Simulation summary

In the lab, BiSbO4 (C2/c) shows b = 4.878 Å (single crystal, single-crystal XRD, on the paper's own axes). With revTPSS, we obtain for kyawthuite (BiSbO4) (C2/c) a length of lattice vector a of 12.034 Å, a lattice parameter b of 4.943 Å, a c of 5.492 Å and a crystallographic angle β of 106.06 deg. As measured, BiMnO3 (C2/c) has a = 9.569, b = 5.602, c = 9.879 Å (single crystal, 4.8 K, single-crystal X-ray diffraction, on the paper's own axes). With PBE0, we obtain for monoclinic BiMnO3 (C2/c) a length of lattice vector a of 9.590 Å, a lattice parameter b of 5.660 Å, a c of 9.898 Å and a crystallographic angle β of 111.43 deg. In experiments on InSb (F-43m), a = 6.479 Å (zincblende). With revTPSS, we obtain for InSb a length of lattice vector a of 6.541 Å. Experimentally, Dy (P63/mmc) has a = 3.59, c = 5.651 Å (hcp). With HSE06+D3, we obtain for hcp Dy a length of lattice vector a of 3.534 Å and a c of 5.633 Å.